{"formula": "lead zinc telluride (Pb3ZnTe4)", "sg": "R-3m", "xc": "PET-MAD-S 1.6 (machine-learned potential)", "volume [Å³/atom]": 31.9}
{"formula": "lithium hydroxide (LiOH)", "sg": "P4/nmm", "case": "-1.6% strain applied along the [110] axis", "xc": "PBE+D3(BJ)", "volume [Å³/atom]": 8.3, "experiment": "unstrained LiOH (P4/nmm): volume = 9.08 Å³/atom (diffraction)"}
{"formula": "manganese cobalt boride (MnCoB2)", "sg": "I-4m2", "xc": "DFT-PBEsol", "volume [Å³/atom]": 7.8}
{"formula": "Ca2FeI6", "sg": "Fm-3m", "xc": "DFT-PBE", "volume [Å³/atom]": 35.1}
{"formula": "Hf2ZrSiS8", "sg": "Pmm2", "case": "at 4.5 gigapascals", "xc": "PET-OMAD-S (machine-learned potential)", "volume [Å³/atom]": 19.4}
{"formula": "La3AgSiS7", "sg": "P63", "case": "(0001) plane strained biaxially by -1%", "xc": "DFT-PBE", "volume [Å³/atom]": 22.9, "experiment": "unstrained La3AgSiS7 (P63): volume = 22.67 Å³/atom (293 K, diffraction)"}
{"formula": "hafnium zirconium vanadium nitride (HfZrVN3)", "sg": "P3m1", "xc": "DFT-PBE", "remark": "doubtful", "volume [Å³/atom]": 10.9}
{"formula": "titanium (Ti)", "sg": "P6/mmm", "case": "(11-20) plane strained biaxially by +0.8%", "xc": "GFN1-xTB (tight binding)", "volume [Å³/atom]": 18.3, "experiment": "unstrained Ti (P63/mmc): volume = 17.66 Å³/atom (diffraction)"}
{"formula": "Mo", "sg": "Fm-3m", "xc": "DFT-PBEsol", "volume [Å³/atom]": 15.6, "experiment": "Mo (Im-3m): volume = 15.57 Å³/atom (diffraction)"}
{"formula": "PbSi2Ge3", "sg": "P3m1", "xc": "DFT-PBE", "volume [Å³/atom]": 25.4}
{"formula": "tantalum zirconium nitride (TaZr3N4)", "sg": "R-3m", "xc": "DFT (LDA)", "volume [Å³/atom]": 11.3}
{"formula": "strontium hafnium zirconium oxide (Sr2HfZrO6)", "sg": "P4/mcc", "case": "(001) plane strained biaxially by -0.75%", "xc": "DFT-PBE", "volume [Å³/atom]": 13.9}